[WC] Ba2LaRuO6 in R-3, +2% uniaxial strain along [11-20], other dimensions held (remark: not the ground state): largest spin moment on one atom = 1.865 μB [experiment: unstrained Ba2LaRuO6 (P-1): ordered moment 1.96 μB (powder, for Ru, neutron diffraction)]